DFT results

GePSe3 (P21/c, #14) / vdW-DF2 / volume: 28.0 Å³/atom
TaWTe4 (P-6m2, #187) / rev-vdW-DF2 / volume: 26.2 Å³/atom
In4GaP3As2 (R3m, #160) / PET-OMat-S (machine-learned potential) / volume: 26.6 Å³/atom
BaSrTi2O6 (Fm-3m, #225), +3% uniaxial strain along [111] / GGA-PBEsol / volume: 12.4 Å³/atom
Re2S3Se (P3m1, #156) / PBE+D3(BJ) / volume: 17.4 Å³/atom
Hf2Ag (I4/mmm) / GGA-PBEsol / volume: 19.8 Å³/atom
Hf2ZrO6 (Immm, #71) / GGA-PBEsol / volume: 10.6 Å³/atom
BaCaW2O8 (I-4, #82), at 5 GPa / r²SCAN / volume: 14.1 Å³/atom
MoNbN2 (P-6m2, #187), +0.8% uniaxial strain along [0001] / PET-OMat-S (machine-learned potential) / volume: 10.5 Å³/atom
zinc-blende GaAs (F-43m), +1.5% biaxial strain in the (001) plane / optB88-vdW / volume: 24.0 Å³/atom; vs lab value: unstrained GaAs (F-43m): volume = 22.59 Å³/atom (diffraction)
nickeline (NiAs) (P63/mmc) / GGA-PBEsol / volume: 13.9 Å³/atom; vs lab value: volume = 14.07 Å³/atom (diffraction)
TaSbO5 (P1, #1), P1 order with 67% unlike pairs / GGA-PBEsol / volume: 13.8 Å³/atom
PdIr3Ge4 (Pm, #6) / PET-OMat-S (machine-learned potential) / volume: 16.2 Å³/atom
LiRuY2 (Fm-3m, #225) / MS2 / volume: 20.8 Å³/atom
AgMg2GaSe4 (Pmn21, #31), +3.6% biaxial strain in the (010) plane / GGA-PBEsol / volume: 26.1 Å³/atom
L10 AuAg (P4/mmm, #123) / vdW-DF-C09 / volume: 17.1 Å³/atom
Zr2TiSSe5 (Cm, #8), +1% uniaxial strain along [010] / r2SCAN+D3(BJ) / volume: 24.0 Å³/atom
YSc3InN5 (Imm2, #44) / SCAN / volume: 12.3 Å³/atom
MnBiTe3 (C2/m, #12) / LDA / volume: 28.9 Å³/atom
Co2PdPtCu4 (P4mm) / GGA-PBE / volume: 12.7 Å³/atom
CrBC (R-3m, #166) / rev-vdW-DF2 / volume: 7.7 Å³/atom
CaTi3O6 (P4/mmm, #123) / GGA-PBEsol / volume: 11.1 Å³/atom
InP (P63/mmc, #194) / GGA-PBE / volume: 21.6 Å³/atom; vs lab value: InP (F-43m): volume = 25.41 Å³/atom (diffraction)
MgHgI4 (P-4m2, #115) / CHGNet 0.3.0+D3(BJ) (machine-learned potential) / volume: 39.1 Å³/atom